DFT results

crystal, symmetry, system, method, atomic volume [Å³ per atom], experiment
ferroelectric LiTaO3, R3c, +2% uniaxial strain along [1-100], DFT-PBEsol, 10.7, "unstrained LiTaO3 (R3c): volume 10.57 Å³/atom (293 K, diffraction)"